According to DFT (PBEsol), CrTa4VB6 (P2/m) has a lowest zone-center optical phonon frequency (negative if imaginary) of 135.3 cm⁻¹. At the DFT (PBEsol) level, rhombohedral ScIn3S6 (R32) (R32 order with 38% unlike pairs) shows a ΔH_f of -0.90 eV/atom. According to hybrid DFT (HSE06), monoclinic Pt2CuAgGa4 (Pm) has a mean density of states in a window of roughly ±0.2 eV centred on E_F of 0.202 states/eV per atom. At the SevenNet-l3i5 (machine-learned potential) level, orthorhombic W3MoO12 (Pmm2) (-1% biaxial strain in the (010) plane) shows a volume of 14.3 Å³ per atom. Experimentally, TiPd (Pm-3m) at ambient pressure has a volume of 16.08 Å³/atom (diffraction). At the r²SCAN-L level, B2 TiPd (Pm-3m) (at 2.5 GPa) shows a volume of 15.6 Å³ per atom. At the PET-OMat-S (machine-learned potential) level, monoclinic Ca2PdIr3Ge2P2 (C2) shows a bulk modulus of 109 GPa. At the LDA (VWN) level, Mo3Mn5 (P4/mmm) shows a mean density of states in a window of roughly ±0.2 eV centred on E_F of 1.460 states/eV per atom, a spin polarization near E_F of 48.20 % and a max. atomic spin moment m_s of 1.568 μ_B. As measured, TiO2 (Pbca) has a volume of 10.72 Å³/atom (diffraction). At the PET-OMAD-S (machine-learned potential) level, brookite (TiO2) shows a volume of 10.6 Å³ per atom.